DFT results

[SevenNet-l3i5 (machine-learned potential)] Pb2TiSnO6 (Pmm2): lowest zone-centre optic mode frequency (negative when imaginary) = -64.92 cm^-1
[PET-OMat-S (machine-learned potential)] Mo3Ag (Pm-3m): lowest zone-centre optic mode frequency (negative when imaginary) = 127.3 cm^-1
[EAM (force field)] Fe2Ni3 (R-3m): lowest zone-centre optic mode frequency (negative when imaginary) = 76.85 cm^-1
[r²SCAN] Si3C5 (P-43m), -2.25% biaxial strain in the (001) plane: lowest zone-centre optic mode frequency (negative when imaginary) = 397.0 cm^-1
[PET-OMat-S (machine-learned potential)] AlTaC₂ (P3m1, no. 156): lowest zone-centre optic mode frequency (negative when imaginary) = 59.35 cm^-1
[GGA-PBE] Ca₂TiSnO₆ (I4/m, no. 87): lowest zone-centre optic mode frequency (negative when imaginary) = -139.2 cm^-1
[r²SCAN+D3(BJ)] β-GaS (P6₃/mmc, no. 194), under biaxial strain of +3% in the (0001) plane, other dimensions fixed: lowest zone-centre optic mode frequency (negative when imaginary) = 20.21 cm^-1
[SevenNet-l3i5 (machine-learned potential)] Mo2NiAl (Fm-3m), at 6 GPa: lowest zone-centre optic mode frequency (negative when imaginary) = 64.36 cm^-1
[PET-OMat-S (machine-learned potential)] NiMo (P4/mmm, no. 123): lowest zone-centre optic mode frequency (negative when imaginary) = 176.2 cm^-1
[MACE-MPA-0 (machine-learned potential)] InAlAsSb (R3m, no. 160), fixed InGaAsSb cell: lowest zone-centre optic mode frequency (negative when imaginary) = 40.84 cm^-1
[PET-OMat-S (machine-learned potential)] BaZrGa₆ (P4/mmm, no. 123): lowest zone-centre optic mode frequency (negative when imaginary) = -67.21 cm^-1
[GGA-PBEsol] YBiSbO₄Br (I4/mmm, no. 139), (001) biaxial strain, ε = +0.75%: lowest zone-centre optic mode frequency (negative when imaginary) = 61.39 cm^-1
[GGA-PBEsol] TiCoAgAl (P4mm, no. 99): lowest zone-centre optic mode frequency (negative when imaginary) = 105.5 cm^-1
[EAM (force field)] FeCo₃ (Pm-3m, no. 221): lowest zone-centre optic mode frequency (negative when imaginary) = 201.6 cm^-1
[GGA-PBEsol] MgSiO₃ (R32, no. 155): lowest zone-centre optic mode frequency (negative when imaginary) = 220.5 cm^-1, average high-frequency dielectric constant = 3.263, long-wavelength refractive index n∞ averaged over polarisation directions = 1.806, double refraction (ne − no) = 0.011; vs experimental value: MgSiO3 (Pbca): electronic permittivity = 2.76 (along a, 60 K, polarised infrared reflectance); MgSiO3 (enstatite, Pbca): size of the birefringence = 0.009 (single crystal, at 589 nm, natural mineral, gamma minus alpha); MgSiO3 (phase not stated): refractive index = 1.65 (at 589 nm)
[MACE-MPA-0 (machine-learned potential)] SnSi₃Ge₄ (P-43m, no. 215), (001) biaxial strain, ε = -1%: lowest zone-centre optic mode frequency (negative when imaginary) = 79.18 cm^-1